silver copper bromide (Ag4CuBr5) [R3m] by r2SCAN meta-GGA -> average volume per atom 28.4 Å³/atom
barium cadmium bismuth chloride (BaCdBiCl) [P4/nmm] by SevenNet-l3i5 (machine-learned potential) -> average volume per atom 31.9 Å³/atom
titanium vanadium silicide (TiVSi) [P4/nmm] by DFT-LDA -> average volume per atom 13.8 Å³/atom
AgCuPS4 [I-4] by GGA-PBEsol -> average volume per atom 20.9 Å³/atom
BaZn2P2 [P-3m1] by BEEF-vdW -> average volume per atom 22.7 Å³/atom; vs measured: BaZn2P2 (I4/mmm): volume 21.37 Å³/atom (diffraction)
MgZnPb intermetallic [P6_3/mmc] by GGA-PBEsol -> average volume per atom 21.8 Å³/atom
beryllium phosphide (BeP2) [P2_1/c], external pressure of 10 GPa by SevenNet-l3i5+D3(BJ) (machine-learned potential) -> average volume per atom 14.2 Å³/atom
TaCoSe5 [Cmcm], +0.75% uniaxial strain along [100] by r²SCAN+rVV10 -> average volume per atom 20.9 Å³/atom
Mg2La2Sb2C [I4/mmm] by MACE-MPA-0 (machine-learned potential) -> average volume per atom 25.0 Å³/atom
KNiSbBr2Cl4 [C2] by GGA-PBEsol -> average volume per atom 29.4 Å³/atom
Ca2Pd3AgGa4 intermetallic [P-4m2] by MACE-MPA-0 (machine-learned potential) -> average volume per atom 19.8 Å³/atom
CH6F6N3As [R-3m], external pressure of 3 GPa by r²SCAN+rVV10 -> average volume per atom 8.3 Å³/atom
Rb2MnFeC6N6 [Fm-3m], [111] axis strained uniaxially by +0.5% by GGA-PBEsol -> average volume per atom 15.1 Å³/atom
ZnCdSi2As4 [I-4] by r2SCAN meta-GGA -> average volume per atom 22.7 Å³/atom
hexagonal ZnTe [P6_3mc], [11-20] axis strained uniaxially by +1% by PET-OMAD-S+D3(BJ) (machine-learned potential) -> average volume per atom 27.1 Å³/atom; vs measured: unstrained ZnTe (P63mc): volume 27.59 Å³/atom (diffraction)
Ag2HgGeS4 [I-42m] by GGA-PBEsol -> average volume per atom 22.5 Å³/atom
chromium arsenide (CrAs2) [Pnn2], external pressure of 5 GPa by r2SCAN meta-GGA -> average volume per atom 16.9 Å³/atom
C10H4Br2N4S4 [P2_1/c] by HSE06+D3(BJ) -> average volume per atom 15.0 Å³/atom; vs measured: volume 15.41 Å³/atom (296 K, diffraction)
manganese titanium antimonide (MnTiSb2) [P-3m1] by PET-OMat-S (machine-learned potential) -> average volume per atom 21.0 Å³/atom
ordered Sn0.5Ge2.5Pb [Pmm2], [001] axis strained uniaxially by -0.75% by MACE-MPA-0 (machine-learned potential) -> average volume per atom 29.0 Å³/atom
C3S8 [P-1], external pressure of 1.5 GPa by r²SCAN+rVV10 -> average volume per atom 18.7 Å³/atom; vs measured: C3S8 (P-1) at ambient pressure: volume 20.98 Å³/atom (diffraction)
Pb3CdS2Se2 [R-3m] by GGA-PBEsol -> average volume per atom 25.4 Å³/atom
C20H10N2 [P-1] by HSE06+D3 -> average volume per atom 10.3 Å³/atom; vs measured: volume 10.24 Å³/atom (100 K, diffraction)
C18H10F2N2O4 [P2_1/c], external pressure of 2 GPa by rVV10 -> average volume per atom 9.0 Å³/atom; vs measured: C18H10F2N2O4 (P21/c) at ambient pressure: volume 10.41 Å³/atom (293 K, diffraction)
ordered MnS0.5Te0.5 [I-42d] by GGA-PBEsol (remark: not the ground state) -> average volume per atom 24.9 Å³/atom
TiAg2Al5 intermetallic [I4/mmm] by r²SCAN+rVV10 -> average volume per atom 15.9 Å³/atom
NiBiNO [P4/nmm], at 3 GPa by GGA-PBEsol -> average volume per atom 12.8 Å³/atom
layered perovskite Sr2VO4, under biaxial strain of +0.75% in the (001) plane by r2SCAN meta-GGA -> average volume per atom 13.2 Å³/atom; vs measured: unstrained Sr2VO4 (I4/mmm): volume 13.22 Å³/atom (diffraction)
Ag2HgSiSe4 [Pmn2_1] by GGA-PBEsol -> average volume per atom 25.1 Å³/atom
Co2AgNi5 [P2], +0.75% biaxial strain in the (001) plane by GGA-PBEsol -> average volume per atom 11.3 Å³/atom
Cu [Fm-3m], [001] axis strained uniaxially by +1.5% by DFT-LDA -> average volume per atom 11.0 Å³/atom; vs measured: unstrained Cu (Fm-3m): volume 11.81 Å³/atom (diffraction)
LaSc3As4Se4 [Pm] by GGA-PBEsol -> average volume per atom 20.5 Å³/atom